DFT results

Within MACE-MPA-0 (machine-learned potential), InCa2 in I4/mmm is found to have a cell volume per atom of 33 Å3/atom. Measurements on InCa2 (Pnma) find a volume of 32.53 Å³/atom (diffraction).
Mn4SiC2As in P-6m2 was studied in DFT-LDA (remark: not the ground state), where its net magnetization equals 0.6 μ_B/atom.
K3MnO4 in I-42m was studied in TPSS (remark: doubtful: it includes the strain energy of another functional's geometry), where its ΔH_f equals -1.6 eV atom⁻¹.
Si5C3 in P-4m2 (at 1.5 GPa) was studied in N12, where its cell volume per atom equals 11 Å3/atom.
MoNb3C4 in I4/mmm (keeping the Zr3MoC4 lattice) was studied in PET-MAD-S 1.6 (machine-learned potential), where its c44 equals 107.5 GPa, its polycrystalline Poisson's ratio ν (Hill average) equals 0.256, its longitudinal wave velocity of the polycrystalline aggregate equals 7.314 km/s, its transverse elastic wave velocity in the polycrystal equals 4.187 km/s and its elastic Debye temperature θ_D equals 600.7 K.
Within DFT-LDA, C2H9N4O4As in Cc (at 0.5 GPa) is found to have a computed band gap of 4.7 eV.
Within HSE06+D3(BJ), C7H8S in P2_1 ((010) in-plane biaxial strain of +3.6%, no out-of-plane cell relaxation) is found to have a computed smallest direct gap of 4.777 eV and a directionally averaged hole effective mass (harmonic mean) of 5.952 m_e.
Within DFT (PBEsol), NiPt4CrP in P4/mmm is found to have a transverse elastic wave velocity in the polycrystal of 2.261 km/s and an elastic Debye temperature θ_D of 313.2 K.